{"formula": "V3(P2O7)F2", "sg": "P-3m1", "xc": "r2SCAN+U", "maximum local magnetic moment [μ_B]": 2.16, "saturation magnetisation μ_0M_s [T]": 0.00, "energy of the lowest non-ferromagnetic order relative to the ferromagnetic state [meV per magnetic atom]": -184}
{"formula": "GdFe2Si2", "sg": "I4/mmm, #139", "xc": "r2SCAN+rVV10", "maximum local magnetic moment [μ_B]": 7.08, "saturation magnetisation μ_0M_s [T]": 1.80, "magnitude of the spin polarization at the Fermi level [%]": 25, "energy of the lowest non-ferromagnetic order relative to the ferromagnetic state [meV per magnetic atom]": 11}
{"formula": "double perovskite barium manganese tungstate", "sg": "Fm-3m, #225", "observed": "ordered moment 4.5 μB (cubic double perovskite, for Mn, 2 K, neutron powder diffraction)", "xc": "PBE+U", "maximum local magnetic moment [μ_B]": 4.26, "saturation magnetisation μ_0M_s [T]": 0.00, "energy of the lowest non-ferromagnetic order relative to the ferromagnetic state [meV per magnetic atom]": -5}
{"formula": "MnCr2O6", "sg": "P-31m, #162", "xc": "r2SCAN+U", "maximum local magnetic moment [μ_B]": 2.96, "saturation magnetisation μ_0M_s [T]": 0.98, "magnitude of the spin polarization at the Fermi level [%]": 100, "energy of the lowest non-ferromagnetic order relative to the ferromagnetic state [meV per magnetic atom]": 22.9}
{"formula": "La5Co19", "sg": "R-3m, #166", "observed": "La5Co19 (phase not stated): saturation magnetisation 0.625 T", "xc": "r2SCAN", "maximum local magnetic moment [μ_B]": 1.87, "saturation magnetisation μ_0M_s [T]": 0.86, "magnitude of the spin polarization at the Fermi level [%]": 69, "energy of the lowest non-ferromagnetic order relative to the ferromagnetic state [meV per magnetic atom]": 31}
{"formula": "Ti4Sb2N", "sg": "I4/mmm, #139", "xc": "r2SCAN", "maximum local magnetic moment [μ_B]": 0.64, "saturation magnetisation μ_0M_s [T]": 0.00, "magnitude of the spin polarization at the Fermi level [%]": 0.0, "energy of the lowest non-ferromagnetic order relative to the ferromagnetic state [meV per magnetic atom]": -23}
{"formula": "Pa2InGe2", "sg": "P4/mbm, #127", "xc": "r2SCAN", "maximum local magnetic moment [μ_B]": 0.68, "magnitude of the spin polarization at the Fermi level [%]": 28}
{"formula": "MnSn", "sg": "P63/mmc", "xc": "r2SCAN", "remark": "the magnetic order is undecided", "maximum local magnetic moment [μ_B]": 3.61, "saturation magnetisation μ_0M_s [T]": 0.91, "magnitude of the spin polarization at the Fermi level [%]": 4, "energy of the lowest non-ferromagnetic order relative to the ferromagnetic state [meV per magnetic atom]": 0.0}